We ran SCAN on HfSi [Cmmm] and found that its near-Fermi-level density of states (DOS, window half-width ≈ 0.2 eV) is 0.381 states/eV per atom.
When Zr2Ag [I4/mmm] is calculated with PBEsol, the near-Fermi-level density of states (DOS, window half-width ≈ 0.2 eV) is 0.618 states/eV per atom and the Fermi-surface average of v_F is 4.096 10⁵ m/s.
When TiCO4 [Cmmm] (at the lattice parameters of TiSiO4) is calculated with PBEsol, the near-Fermi-level density of states (DOS, window half-width ≈ 0.2 eV) is 0.111 states/eV per atom.
When La2PtO4 [I4/mmm] is calculated with WC (remark: doubtful), the near-Fermi-level density of states (DOS, window half-width ≈ 0.2 eV) is 0.303 states/eV per atom.
We ran AM05 on B2 NiAl [Pm-3m] and found that its near-Fermi-level density of states (DOS, window half-width ≈ 0.2 eV) is 0.411 states/eV per atom, its polycrystalline shear modulus in the Voigt-Reuss-Hill approximation is 82.08 GPa, its VRH Young's modulus is 212.6 GPa, its C11 is 226.6 GPa, its C12 is 146.1 GPa and its C44 is 131.8 GPa. In experiments on it, the shear modulus is 71.5 GPa (B2, 298 K), the Young's modulus is 190 GPa, the C11 is 211.5 GPa (single crystal), the C12 is 135.4 GPa (single crystal) and the C44 is 112 GPa (B2, single crystal, 298 K).
When fcc Er is calculated with LAK, the near-Fermi-level density of states (DOS, window half-width ≈ 0.2 eV) is 8.168 states/eV per atom, the spin polarisation of the electronic states near the Fermi level is -81.49 % and the largest on-site spin moment is 2.777 Bohr magnetons. Experiment gives Er (hcp, P63/mmc) an ordered moment of 9 μB (for Er, neutron diffraction).
When Cd3BN3 [P4/mmm] (+2% [100] uniaxial strain) is calculated with rev-vdW-DF2, the near-Fermi-level density of states (DOS, window half-width ≈ 0.2 eV) is 0.085 states/eV per atom.
We ran revTPSS on Nb2Si3C5 [R3m] (-1% [0001] uniaxial strain) and found that its near-Fermi-level density of states (DOS, window half-width ≈ 0.2 eV) is 0.335 states/eV per atom.
We ran TPSS on ReWS3Se [P3m1] and found that its near-Fermi-level density of states (DOS, window half-width ≈ 0.2 eV) is 0.411 states/eV per atom.
We ran PBE on Cu3Au-type VPt3 (ε_biax = -0.5% in the (111) plane) and found that its near-Fermi-level density of states (DOS, window half-width ≈ 0.2 eV) is 1.121 states/eV per atom, its spin polarisation of the electronic states near the Fermi level is 72.52 %, its largest on-site spin moment is 1.436 Bohr magnetons, its energy relative to the unstrained structure is 1.153 meV per atom and its average in-plane stress (tensile positive) is -2.400 GPa. In experiments on unstrained VPt3 (phase not stated), the ordered moment is 1 μB (for V, 1.7 K, atomically ordered).
When Fe3Co3Ga2C [P4mm] is calculated with PBEsol, the near-Fermi-level density of states (DOS, window half-width ≈ 0.2 eV) is 0.725 states/eV per atom, the spin polarisation of the electronic states near the Fermi level is -62.62 % and the largest on-site spin moment is 2.428 Bohr magnetons.
We ran PBEsol on FeCo2NiB4 [Pm] (ε_biax = +1% in the (010) plane) (remark: doubtful) and found that its near-Fermi-level density of states (DOS, window half-width ≈ 0.2 eV) is 0.280 states/eV per atom.